Calculated properties

At the r²SCAN level, B2 TiCo in Pm-3m, #221 shows a density of 6.65 g/cm³, an energy above competing phases of -78 meV/atom, a cohesive energy of 5.11 eV/atom and a states at Fermi level of 0.58 per eV per atom.

According to r²SCAN, the (11-20) surface plane of Ru<sub>2</sub>Al<sub>3</sub> in P-3m1, #164 has a surface energy of 1.84 J/m².

At the r²SCAN+rVV10 level, chalcopyrite CuGaTe<sub>2</sub> shows a lattice thermal conductivity along a at 300 K by the Boltzmann equation in r2SCAN of 13.06 W/(m K), a lattice thermal conductivity along b at 300 K by the Boltzmann equation in r2SCAN of 13.06 W/(m K), a lattice thermal conductivity along c at 300 K by the Boltzmann equation in r2SCAN of 13.14 W/(m K), a free path beyond which half of the heat is carried at 300 K by the Boltzmann equation in r2SCAN of 191.3 nm, a mean lattice thermal conductivity with one isotope of each element at 300 K by the Boltzmann equation in r2SCAN of 13.36 W/(m K) and a share of the heat-carrying phonons' scattering that is by four-phonon collisions at 300 K by the Boltzmann equation in r2SCAN of 16.2 %. When CuGaTe2 (I-42d) is measured, the thermal conductivity is 7.4 W/(m K) (300 K) and the thermal conductivity is 5.5 W/(m K) (polycrystal, 97% dense, 300 K, absolute steady-state method).

According to r²SCAN+U, Li<sub>2</sub>CuW<sub>2</sub>O<sub>8</sub> in P-1, #2 has a largest atomic moment of 0.73 μB, a magnetisation of 0.00 T and a lead of parallel spins over the best other order of -1 meV per magnetic atom. Experiment gives it an ordered moment of 0.65 μB (for Cu, at 1.5 K, by neutron diffraction, on a polycrystal).

At the r²SCANh level, Y2CS in R-3m shows a calculated band gap of 0.57 eV.

At the r²SCAN level, Nb<sub>5</sub>Se<sub>2</sub> in I4/mmm, #139 shows a spin polarisation of the current, negative for the minority spin of 0.00 %, a lowest plasma frequency of any direction of 2.17 eV, a highest plasma frequency of any direction of 4.72 eV, a resistivity times mean free path of 15.3 10⁻¹⁶ Ω m², a resistivity times mean free path, along the best axis of 11.5 10⁻¹⁶ Ω m² and a resistivity times mean free path, along the worst axis of 43.5 10⁻¹⁶ Ω m².

According to HSE, Cd3ZnSe4 in P-43m has a calculated band gap of 1.66 eV.

According to r²SCAN, Bi2OS2 in P4/nmm has an electronic permittivity by r2SCAN of 13.33.

According to HSEsol, Ge3Te4 in C2/m has a formation energy of -0.02 eV per atom.

At the r²SCAN level, YMg<sub>2</sub>In<sub>3</sub> in Pmmm, #47 shows a density of 5.60 g/cm³, an energy above competing phases of 95 meV/atom, a cohesive energy of 2.75 eV/atom and a states at Fermi level of 0.41 per eV per atom.

According to r²SCAN+rVV10, AgPSe in Pnma has a volume of 22.4 Å³ per atom.

According to r²SCAN, In<sub>2</sub>Se<sub>2</sub>S in I4<sub>1</sub>md, #109 has a lattice thermal conductivity along a at 300 K by the Boltzmann equation in r2SCAN of 1.40 W/(m K), a lattice thermal conductivity along b at 300 K by the Boltzmann equation in r2SCAN of 1.40 W/(m K), a lattice thermal conductivity along c at 300 K by the Boltzmann equation in r2SCAN of 1.23 W/(m K), a free path beyond which half of the heat is carried at 300 K by the Boltzmann equation in r2SCAN of 37.7 nm, a mean lattice thermal conductivity with one isotope of each element at 300 K by the Boltzmann equation in r2SCAN of 1.35 W/(m K) and a share of the heat-carrying phonons' scattering that is by four-phonon collisions at 300 K by the Boltzmann equation in r2SCAN of 38.4 %.